ZnTiCSe (R3m), on the lattice of ZnTiCS
functional: DFT (r2SCAN)
theoretical energy band gap: 0.44 eV

ZnTe (F-43m), -1.5% biaxial strain in the (001) plane, other dimensions held
functional: HSE06@PBE
theoretical energy band gap: 2.05 eV
experiment: unstrained ZnTe (F-43m): band gap 2.26 eV (bulk)

lanthanum tantalum oxide (LaTaO₄) (P-4m2, No. 115)
functional: GW (G₀W₀@PBE)
theoretical energy band gap: 3.17 eV

molybdenum germanide (Mo₅Ge₃) (I4/mcm, No. 140), +1.6% biaxial strain parallel to (001)
functional: DFT-PBEsol
theoretical energy band gap: 0.00 eV
experiment: unstrained Mo5Ge3 (I4/mcm): band gap 0 eV (metallic, no gap)

titanium tungsten oxide (TiWO₄) (Cmmm, No. 65), +2.4% equibiaxial strain in (001), other strain components zero
functional: DFT-PBE
theoretical energy band gap: 0.00 eV

ordered Mg₀.₂₅Zn₀.₇₅O (P3m1, No. 156)
functional: HSE06@PBE
theoretical energy band gap: 2.88 eV
experiment: Mg0.25Zn0.75O (alloy, P63mc): band gap 3.83 eV (film, optical absorption)

rutile MgF₂ (P4₂/mnm, No. 136), +1.6% [110] uniaxial strain
functional: hybrid DFT (HSE06)
theoretical energy band gap: 9.09 eV
experiment: unstrained MgF2 (P42/mnm): band gap 12.2 eV

ordered In₀.₇₅Sc₀.₂₅N (P-43m, No. 215), in the Y₃ScN₄ lattice
functional: AM05
theoretical energy band gap: 0.79 eV

tantalum vanadium oxide (TaVO₅) (P2₁/m, No. 11)
functional: B3LYP
theoretical energy band gap: 3.28 eV

BaCuP (P63/mmc), -0.5% uniaxial strain along [0001]
functional: DFT-PBE
theoretical energy band gap: 0.00 eV

wolframite-type ScNbO₄, -2% biaxial strain parallel to (001)
functional: DFT (LDA)
theoretical energy band gap: 3.52 eV
experiment: unstrained ScNbO4 (monoclinic wolframite-type, P2/c): band gap 4.8 eV (powder, UV-vis diffuse reflectance)

tin platinum sulfide (SnPtS₄) (P-3m1, No. 164)
functional: AM05
theoretical energy band gap: 0.52 eV

Ta₃VC₂N₂ (P3m1, No. 156)
functional: DFT-PBE
theoretical energy band gap: 0.00 eV

indium sulfide (InS) (I4/mcm, No. 140), at 2 gigapascals
functional: DFT-PBE
remark: doubtful: the gap is so narrow that the bands may be crossed or inverted
theoretical energy band gap: 0.02 eV
experiment: InS (orthorhombic, Pnnm) at ambient pressure: band gap 2.07 eV (4.2 K)

Ge3SiO8 (P2/m)
functional: hybrid DFT (HSE06)
theoretical energy band gap: 4.24 eV

ordered In₀.₅Ga₀.₅As (P3m1, No. 156), -3% equibiaxial strain in (10-10), other strain components zero
functional: LDA (VWN)
theoretical energy band gap: 0.00 eV
experiment: In0.5Ga0.5As (alloy, F-43m): band gap 0.72 eV (polycrystal, 300 K, direct, n = 5e16 to 2.5e18 cm-3, photoconductivity)